Within r2SCAN, TiVO3 in R-3 is found to have a volume of 10.3 Å^3/atom.

hexagonal CoO in P6_3/mmc was studied in r²SCAN+U+rVV10, where its volume equals 9.6 Å^3/atom. Measurements on CoO (Fm-3m) find a volume of 9.71 Å³/atom (diffraction).

Cs3CdBr5 in I4/mcm was studied in PBE, where its volume equals 43.8 Å^3/atom. As measured, Cs3CdBr5 (I4/mcm) has a volume of 40.29 Å³/atom (diffraction).

rhombohedral LiH6AsO6 in R3 was studied in r²SCAN+rVV10, where its volume equals 7.2 Å^3/atom.

Within r²SCAN+U+rVV10, monoclinic WSiI2Cl5 in P2_1/m is found to have a volume of 32.3 Å^3/atom.

Within r²SCAN+rVV10, orthorhombic RbZnScTe3 in Cmcm is found to have a volume of 31.8 Å^3/atom.

hexagonal NaBeSb in P6_3/mmc was studied in r²SCAN+rVV10, where its volume equals 22.7 Å^3/atom. In experiments on it, the volume is 23.10 Å³/atom (diffraction).

Within r2SCAN, SrEuZr2O6 in Imm2 is found to have a volume of 13.8 Å^3/atom.

Within HSE06+D3, orthorhombic PbBeF4 in Cmcm is found to have a volume of 14.4 Å^3/atom. As measured, PbBeF4 (Pnma) has a volume of 12.91 Å³/atom (diffraction).

Within r²SCAN+rVV10, hexagonal KTiBr3 in P6_3/mmc is found to have a volume of 29.1 Å^3/atom.

cubic MgIr2Se4 in Fd-3m was studied in r2SCAN, where its volume equals 21.6 Å^3/atom.

orthorhombic LiCa2In in Cmcm was studied in r2SCAN, where its volume equals 29.3 Å^3/atom.